DFT results

When NaHSe (space group R3m) is calculated with HSE, the calculated least direct gap is 3.61 eV.
We ran HSE on Bi1 Mg2 Rb1 Te1 (space group I4mm) and found that its calculated least direct gap is 2.03 eV.
When spinel magnesium indium oxide (space group Fd-3m) is calculated with HSE, the calculated least direct gap is 3.54 eV.
When Ag2 Al1 B1 S4 (space group I-4) is calculated with HSE, the calculated least direct gap is 3.41 eV.
When Rb1 Rh1 Se2 (space group R-3m) is calculated with r²SCAN+rVV10, the calculated least direct gap is 1.22 eV.
We ran r²SCAN+rVV10 on VO(OH)2 (vanadyl hydroxide) (space group Amm2) and found that its calculated least direct gap is 1.33 eV.
We ran r²SCAN+rVV10 on Au3 I1 O1 (space group R3m) and found that its calculated least direct gap is 1.62 eV.
We ran HSE on SnI2 (space group Pnma) and found that its calculated least direct gap is 2.65 eV. Experiment gives SnI2 (layered 2H-PbI2 type (1T) monolayer, P-3m1) a band gap of 2.94 eV (monolayer, film, scanning tunnelling spectroscopy).
When Ca2GaGeN (space group P21/m) is calculated with HSE, the calculated least direct gap is 1.29 eV.
We ran HSE on Cu3 Nb1 S2 Se2 (space group F-43m) and found that its calculated least direct gap is 2.57 eV.
When thallium indium disulfide-II is calculated with HSE, the calculated least direct gap is 1.90 eV. As measured, TlInS2 (layered, C2/c) has a smallest direct gap of 2.58 eV (10 K, absorption and reflection spectroscopy).
When calcite-type aluminum orthoborate (space group R-3c) is calculated with HSE, the calculated least direct gap is 8.09 eV, the density is 3.61 g/cm³ and the energy above competing phases is 26 meV/atom.
When Ag1 Li1 Te1 (space group F-43m) is calculated with HSE, the calculated least direct gap is 1.61 eV, the density is 5.56 g/cm³ and the energy above competing phases is -16 meV/atom.
We ran HSE on Sb1 Te3 Tl3 (space group P1) and found that its calculated least direct gap is 1.13 eV.
We ran HSE on Cl5 Cu1 Li4 (space group P63mc) and found that its calculated least direct gap is 3.79 eV.
We ran HSE on F6 Ge2 Te1 Zr1 (space group Amm2) and found that its calculated least direct gap is 2.76 eV.
We ran HSE on BaSr4CaO6 (space group P3m1) and found that its calculated least direct gap is 4.29 eV, its density is 5.03 g/cm³ and its energy above competing phases is 32 meV/atom.
When I4 Sb1 Tl1 (space group P21) is calculated with HSE06+D3, the calculated least direct gap is 2.40 eV, the calculated band gap with spin-orbit coupling is 1.97 eV, the density is 5.73 g/cm³ and the energy above competing phases is 75 meV/atom.
When K3Nb3O6(BO3)2 (space group P31m) is calculated with HSE, the calculated least direct gap is 3.88 eV.
We ran HSE on ThNF (thorium nitride fluoride) (space group P4/nmm) and found that its calculated least direct gap is 4.09 eV and its density is 9.19 g/cm³. Experiment gives ThNF (R-3m) a band gap of 3.0 eV (approximate experimental value).
We ran HSE on Tl2AcAgTe3 (space group R3m) and found that its calculated least direct gap is 1.49 eV.
We ran r²SCAN on Br3 Cl2 Na3 O4 (space group C2/m) and found that its calculated least direct gap is 2.15 eV.
We ran HSE on β-zirconium nitride chloride and found that its calculated least direct gap is 3.18 eV. In experiments on it, the smallest direct gap is 3.4 eV (at an unstated temperature, by optical absorption).
We ran HSE on Cl2 K1 Tl1 (space group Fm-3m) and found that its calculated least direct gap is 5.26 eV.